First-principles data

Within GGA-PBEsol, Er1 P1 Pt1 in F-43m (remark: without LO-TO splitting) is found to have a top zone-centre optical mode of 184 cm^-1. Within GGA-PBEsol, Ba1 Sb2 Sn1 Zn1 in Cmc21 is found to have a frequency of the lowest Γ-point optical mode (negative values denote imaginary frequencies) of 38.97 cm^-1. Cd2 S2 Se2 Sn1 in Fmm2 was studied in PET-OMat-S (machine-learned potential), where its bulk modulus equals 24 GPa. Al2 Nb1 Ru3 in Cmmm was studied in HSE, where its theoretical band gap equals 0.00 eV. As2 Ba1 Ti1 in P63/mmc (biaxial ε_∥ = +2.4%, (0001) plane) was studied in r²SCAN, where its frequency of the lowest Γ-point optical mode (negative values denote imaginary frequencies) equals 64.62 cm^-1. Within GGA-PBEsol, infinite-layer SrCuO2 (under +6.75% shear between [110] and [001]) (remark: without LO-TO splitting) is found to have a top zone-centre optical mode of 517 cm^-1. When unstrained SrCuO2 (Cmcm) is measured, the highest zone-centre phonon is 580 cm⁻¹ (single crystal, polarized far-infrared reflectivity fit). In2 Ru1 Zr6 in P-62m was studied in SevenNet-l3i5 (machine-learned potential), where its frequency of the lowest Γ-point optical mode (negative values denote imaginary frequencies) equals 47.32 cm^-1. ordered Mg0.5Zn0.5Ga2O4 in R3m was studied in PET-MAD-S 1.6 (machine-learned potential), where its bulk modulus equals 186 GPa.